{"formula": "AlGa3B2P6", "sg": "Pm, monoclinic", "case": "neutral phosphorus-on-gallium antisite (site 3 of 3), 24 atoms per supercell", "xc": "PBEsol+D3(BJ)", "calculated gap between the highest occupied and lowest unoccupied levels [eV]": 0.000}
{"formula": "TiSn3S4Se4", "sg": "P3m1, trigonal", "case": "neutral vacancy on the selenium sublattice (site 3 of 4), 36 atoms per supercell", "xc": "PBE+D3(BJ)", "calculated gap between the highest occupied and lowest unoccupied levels [eV]": 0.080}
{"formula": "MoWS4", "sg": "P-3m1, trigonal", "case": "antimony-on-tungsten substitution, 1 of 8 replaced", "xc": "PBE+D3(BJ)", "calculated gap between the highest occupied and lowest unoccupied levels [eV]": 0.000, "calculated maximum gap around the Fermi energy [eV]": 0.257, "experiment": "undoped MoWS4 (alloy, P63/mmc): band gap 1.4 eV (photoluminescence at ambient conditions)"}
{"formula": "Cu2AlGaS4", "sg": "P-3m1, trigonal", "case": "neutral vacancy on the aluminum sublattice, 32 atoms per supercell", "xc": "AM05", "calculated gap between the highest occupied and lowest unoccupied levels [eV]": 0.000}
{"formula": "In2Ga2STe3", "sg": "P3m1", "case": "Pb substituting for In (next to 1 In and 3 Te), 1 in 8", "xc": "HSE", "calculated gap between the highest occupied and lowest unoccupied levels [eV]": 0.000}
{"formula": "Ge3Si", "sg": "P-6m2, hexagonal", "case": "neutral vacancy on the germanium sublattice (site 3 of 3), 32 atoms per supercell", "xc": "LAK", "calculated gap between the highest occupied and lowest unoccupied levels [eV]": 0.000}
{"formula": "MoSeTe", "sg": "P-6m2, hexagonal", "case": "vanadium-on-molybdenum substitution (next to 6 Se), 12.5% V substitution", "xc": "optB88-vdW", "calculated gap between the highest occupied and lowest unoccupied levels [eV]": 0.000}
{"formula": "ZnCr2S4", "sg": "I41/amd", "xc": "GGA-PBE", "calculated gap between the highest occupied and lowest unoccupied levels [eV]": 0.121}